DFT results

We ran HSE on LiTlCl2 (P63mc) and found that its theoretical band gap is 3.90 eV.
We ran r²SCAN on UPd2Al2 (P4/nmm) and found that its magnetization M is 0.00 μB/atom.
When YbMgNiH4 (P213) is calculated with r²SCAN, the mean atomic volume is 10.3 A^3/atom.
We ran r²SCAN on LiMg2Ni5B (I4mm) and found that its E_form is -0.20 eV per atom.
When Ca3Ni7Ge2 (R-3m) is calculated with r²SCAN, the E_form is -0.29 eV per atom.
When dilithium tetraborate (C2) is calculated with r²SCAN, the ρ is 2.24 g/cm^3, the signed distance to the hull of all other phases (positive above) is 68 meV atom⁻¹ and the cohesion energy is 6.20 eV per atom. Measurements on Li2B4O7 (I41cd) find a density of 2.44 g/cm³ (single crystal).
We ran r²SCAN+rVV10 on Co2O2(SO4)·3H2O (Cc) and found that its theoretical band gap is 1.81 eV.
When NiIrF6 (R-3) is calculated with r²SCAN+U, the theoretical specific capacity for lithium insertion is 72 mAh/g and the average Li insertion potential is 3.94 V.
When Ni9In5 (P-6m2) is calculated with r²SCAN, the ρ is 9.05 g/cm^3, the signed distance to the hull of all other phases (positive above) is 45 meV atom⁻¹, the cohesion energy is 3.96 eV per atom and the total density of states (TDOS) at EF is 0.60 per eV per atom.
We ran r²SCAN+U on Li2U4O13 (I4/mmm) and found that its ρ is 6.52 g/cm^3 and its signed distance to the hull of all other phases (positive above) is 24 meV atom⁻¹.
When Hf2Zr3SnSb3 (Cmcm) is calculated with r²SCAN, the theoretical band gap is 0.00 eV.
When K2PdPo2 (Immm) is calculated with HSE, the theoretical band gap is 0.30 eV.
When BaPd (Pm-3m) is calculated with GGA-PBE, the magnetization M is 0.00 μB/atom.
We ran GGA-PBE on YNiTe (P4/nmm) and found that its E_form is -0.58 eV per atom.
We ran HSE on Lu4O4TeSe (P-3m1) and found that its theoretical direct band gap is 1.14 eV.
We ran r²SCAN+U+rVV10 on AgMnTiI6 (P312) and found that its mean atomic volume is 34.1 A^3/atom.
When Ba8(O2)9 (Fmmm) (start: HSE06) is calculated with derived from G₀W₀@HSE06, the ΔEg (G₀W₀ − HSE06) is 0.72 eV.
We ran r²SCAN on CoNiGe (P63/mmc) (no spin) and found that its theoretical band gap is 0.00 eV.
We ran r²SCAN on Na3Bi2(PO4)3 (P63/m) and found that its optical dielectric constant calculated with r2SCAN is 3.11.
When KCu3O2 (C2/c) is calculated with r²SCAN, the ρ is 3.60 g/cm^3, the signed distance to the hull of all other phases (positive above) is 52 meV atom⁻¹ and the cohesion energy is 3.79 eV per atom.
When Mn2Os (Pnma) is calculated with r²SCAN, the maximum on-site magnetic moment is 3.44 Bohr magnetons and the energy of the lowest non-ferromagnetic order relative to the ferromagnetic state is -315 meV per magnetic atom.
When AuTe2Cl (Cmcm) is calculated with r²SCAN+rVV10, the E_form is -0.30 eV per atom.
When β-zirconium monosilicide is calculated with the RPA on formation and cohesion (on PBEsol's orbitals), the RPA cohesive energy is 6.11 eV per atom.
We ran r²SCAN on MnCrO2 (C2/c) and found that its E_form is -1.76 eV per atom.
We ran GGA-PBE on Ba2LaAl3 (P63/mmc) and found that its ρ is 4.38 g/cm^3, its signed distance to the hull of all other phases (positive above) is 177 meV atom⁻¹, its cohesion energy is 3.19 eV per atom and its total density of states (TDOS) at EF is 1.19 per eV per atom.
When UMn2Ge2 (I4/mmm) is calculated with r²SCAN, the mean atomic volume is 18.2 A^3/atom. As measured, UMn2Ge2 (I4/mmm) has a volume of 17.12 Å³/atom (diffraction).
When La2IrO6 (P21/c) is calculated with r²SCAN, the mean atomic volume is 14.7 A^3/atom.
We ran HSEsol on Rb2SnAs2S6 (P-3) and found that its magnetization M is 0.00 μB/atom.
We ran r²SCAN on chalcopyrite lithium indium ditelluride and found that its bulk modulus K is 26 GPa.
We ran r²SCAN on GdTe2 (Pbcm) and found that its total density of states (TDOS) at EF is 0.427 per eV per atom.
We ran r²SCAN on KLi3Eu2P3 (P-6m2) and found that its ρ is 3.83 g/cm^3, its signed distance to the hull of all other phases (positive above) is 7 meV atom⁻¹, its cohesion energy is 3.24 eV per atom and its total density of states (TDOS) at EF is 0.75 per eV per atom.
We ran HSE on Sr3Er2O6 (R-3c) and found that its ρ is 6.68 g/cm^3 and its signed distance to the hull of all other phases (positive above) is 102 meV atom⁻¹.